Simulation summary

1. tetragonal Co$_{18}$Au$_{20}$Ge$_3$ [I4/mmm]: DFT (r2SCAN) E$_f$ 0.0 eV/atom
2. rutile CrO$_2$: DFT-PBEsol bulk modulus B$_0$ 258 GPa [experiment: bulk modulus 235 GPa (powder, high-pressure X-ray diffraction)]
3. monoclinic NaNd$_2$FeO$_6$ [P2$_1$/c], element: O, u: Fe 1: r²SCAN+U with 1 eV on Fe surface oxygen vacancy formation energy 0.43 eV
4. RbYPt4 [R-3m]: DFT-PBEsol shear modulus μ 47 GPa, elastic modulus (E) 126 GPa
5. orthorhombic ordered In$_{0.5}$Al$_{0.5}$N [Pna2$_1$], N vacancy defect ($\mathrm{v_{N}}$): a hydrogen-like model (on r²SCAN+rVV10's band mass) (remark: a hydrogen-like estimate) donor level below the CBM (DD-RSH-CAM) 0.03 eV
6. monoclinic LiTa$_5$O$_{13}$ [Pc]: hybrid DFT (HSE06) theoretical minimum direct band gap 4.47 eV, theoretical band-gap energy (incl. SOC) 4.00 eV
7. monoclinic ordered BeSiSb$_{0.5}$As$_{1.5}$ [C2]: DFT (r2SCAN) E$_f$ -0.2 eV/atom
8. hexagonal BiZr$_3$N$_2$ [P6$_3$/mmc]: DFT (r2SCAN) total magnetic moment per atom 0.0 μB per atom